DFT results

1. BaSn2S5 (space group Pccn), on the r2SCAN+rVV10 structure: r²SCAN0 computed VBM–CBM gap 3.42 eV; vs expt.: BaSn2S5 (orthorhombic): band gap = 2.35 eV (single crystal, approximate value)
2. monoclinic NaAsS2 (space group P21/c, monoclinic), structure from r2SCAN relaxation: G₀W₀@r²SCAN computed VBM–CBM gap 2.57 eV; vs expt.: band gap = 2.23 eV
3. cubic ZnS: r²SCAN0 elastic constant C33 110 GPa, elastic constant C44 50.8 GPa, elastic constant C66 50.8 GPa; vs expt.: C44 = 44.3 GPa (zincblende, single crystal, 298 K)
4. rhombohedral KAl3(SO4)2(OH)6 (space group R-3m, rhombohedral): PBE+D3 enthalpy of formation -1.89 eV atom⁻¹; vs expt.: formation enthalpy = -5170 kJ/mol (alunite, 298 K)
5. CdI2-type HfTe2: AM05 mean atomic volume 29.9 A^3/atom
6. orthorhombic BaZnF4 (space group Cmc21, orthorhombic): r²SCANh static relative permittivity 11.8
7. orthorhombic NdFeO3 (space group Pnma, orthorhombic), geometry optimized at the r²SCAN+U level: r²SCAN with its own U and V (remark: 4f moments left out) spin contribution to the Fe magnetic moment 4.01 μB; vs expt.: ordered moment = 4.57 μB (for Fe, 43 K, neutron powder diffraction)
8. A15 Cr3Ga: r²SCAN+D3 enthalpy of formation 0.00 eV atom⁻¹; vs expt.: formation enthalpy = -47.2 kJ/mol, or -0.1223 eV/atom (powder, 298 K, direct synthesis calorimetry)
9. perovskite RbCoF3: PBE+U (remark: the highest polar mode's) transverse optical phonon frequency at the Γ point 336 cm⁻¹
10. Ni3P (space group I-4): DFT (r2SCAN) bulk modulus K 221 GPa; vs expt.: bulk modulus = 195 GPa (schreibersite, 298 K, isothermal, third-order Birch-Murnaghan fit, powder and single-crystal data, synchrotron XRD compression)
11. cubic TlCl (space group Pm-3m, cubic): HSEsol NAC-corrected ω_max at Γ 165 cm⁻¹, long-wavelength LO phonon frequency ω_LO 165 cm⁻¹; vs expt.: zone-centre LO phonon = 158 cm⁻¹ (infrared reflectivity oscillator fit)
12. cubic HgIn2S4 (space group Fd-3m, cubic), structure from r2SCAN relaxation: an optimally tuned hybrid with spin-orbit coupling computed smallest valence-to-conduction band separation at the same k-point 1.77 eV; vs expt.: smallest direct gap = 1.75 eV (optical reflection)
13. olivine-type Mg2GeSe4: hybrid DFT (HSE06) enthalpy of formation -0.97 eV atom⁻¹
14. Ir: PBE+D3 polycrystalline shear modulus G 240 GPa, polycrystalline elastic modulus E 593 GPa, aggregate Poisson's ratio 0.237, elastic constant C11 629 GPa, elastic constant C12 250 GPa, elastic constant C13 250 GPa; vs expt.: shear modulus = 210 GPa (fcc, 298 K, annealed), Young's modulus = 524 GPa (fcc), Poisson's ratio = 0.26, C11 = 599.47 GPa (single crystal, 298 K), C12 = 242 GPa (fcc, 298 K)
15. Li2In2GeSe6 (space group Cc), on the r2SCAN+rVV10 structure: G₀W₀@r²SCAN computed VBM–CBM gap 2.71 eV; vs expt.: band gap = 2.3 eV
16. monoclinic CrF2 (space group P21/c, monoclinic): HSEsol enthalpy of formation -2.78 eV atom⁻¹; vs expt.: formation enthalpy = -181 kcal/mol (single crystal, 298 K)
17. tetragonal YNi2B2C (space group I4/mmm, tetragonal): revPBE+D3 elastic constant C33 287 GPa, elastic constant C44 64.4 GPa, elastic constant C66 146 GPa; vs expt.: C33 = 261 GPa (300 K, ultrasound), C44 = 64.3 GPa (77 K, ultrasonic phase method), C66 = 143 GPa (single crystal, 300 K, ultrasonic time of flight)
18. YAB (YAl3(BO3)4) (space group R32): r²SCAN0 bulk modulus K 216 GPa
19. spinel HgCr2Se4: revTPSS lattice parameter a 10.789 Å; vs expt.: a = 10.725 Å (spinel)
20. hcp Tm (space group P63/mmc, hexagonal): revPBE (remark: 4f moments left out) spin contribution to the Tm magnetic moment 0.00 μB; vs expt.: ordered moment = 7 μB (hexagonal, for Tm, neutron diffraction)
21. hexagonal YGa2 (space group P6/mmm, hexagonal): revTPSS lattice parameter a 4.180 Å, cell parameter along the c axis 4.029 Å; vs expt.: a = 4.211, c = 4.112 Å (diffraction)
22. cubic ZrB12 (space group Fm-3m, cubic): DFT (PBE) bulk modulus K 234 GPa; vs expt.: bulk modulus = 234 GPa (from elastic constants measured at low temperature)
23. monoclinic K3Ta2AsS11 (space group Cc, monoclinic): revPBE (remark: it relaxed far from the starting structure) computed VBM–CBM gap 1.89 eV; vs expt.: optical gap = 2.21 eV (powder, electronic absorption spectroscopy)
24. BiMnO3 (space group C2/c): DFT (LDA) lattice parameter a 9.355 Å, b 5.372 Å, cell parameter along the c axis 9.499 Å, β 108.12 °; vs expt.: a = 9.569, b = 5.602, c = 9.879 Å (single crystal, 4.8 K, single-crystal X-ray diffraction, on the paper's own axes)
25. bixbyite-type Tm2S3: AM05 lattice parameter a 12.404 Å; vs expt.: a = 12.489 Å (diffraction)
26. cubic NaClO3 (space group P213, cubic): DFT (PBE) bulk modulus K 23 GPa; vs expt.: bulk modulus = 25.9 GPa (single crystal, 298 K, from single-crystal elastic constants)
27. rhombohedral NaBO2 (space group R-3c, rhombohedral): hybrid DFT (HSE06) computed VBM–CBM gap 5.91 eV
28. spinel CoCr2O4 (space group Fd-3m): revPBE+D3 (remark: D3 may have made this false) mean atomic volume 10.2 A^3/atom; vs expt.: volume = 10.34 Å³/atom (diffraction)
29. orthorhombic Na2W2O7 (space group Cmce, orthorhombic): DFT (r2SCAN) static relative permittivity 8.6; vs expt.: static permittivity = 8.1 (ceramic, microwave frequency)
30. tetragonal LiGdF4 (space group I41/a, tetragonal): revPBE+D3 high-frequency relative permittivity 2.41
31. olivine-type Tm2ZnS4: BLYP mean atomic volume 24.5 A^3/atom; vs expt.: volume = 23.21 Å³/atom (diffraction)
32. wulfenite (PbMoO4) (space group I41/a), on the r2SCAN structure: CAM-B3LYP computed VBM–CBM gap 6.64 eV